Computed values

crystal & symmetry & case & expt. & theory & volume [Å^3/atom] \\
\hline
defect chalcopyrite cadmium selenogallate & - & - & volume = 25.28 Å³/atom (diffraction) & SevenNet-l3i5+D3(BJ) (machine-learned potential) & 25.6 \\
thiogallate-type cadmium aluminum sulfide & - & (110) in-plane biaxial strain of +2% & unstrained CdAl2S4 (I-4): volume = 22.82 Å³/atom (diffraction) & revPBE & 24.7 \\
K2CuSb & Cmcm & (001) in-plane biaxial strain of +1% & - & PET-OMAD-S (machine-learned potential) & 31.7 \\
AlBN2 & P-3m1 & under 0.5 GPa & - & PBE+D3(BJ) & 12.0 \\
Mg3Ag13 & P4mm & -1% biaxial strain in the (001) plane & - & PET-OMAD-S (machine-learned potential) & 16.7 \\
ZnSiN2 & R3m & -1.5% biaxial strain in the (10-10) plane & - & PBEsol & 10.3 \\
LiRuF6 & R-3 & - & - & MACE-MPA-0 (machine-learned potential) & 14.4 \\
SbNiS3 & C2/m & at 1.5 GPa & - & r2SCAN+rVV10 & 18.8 \\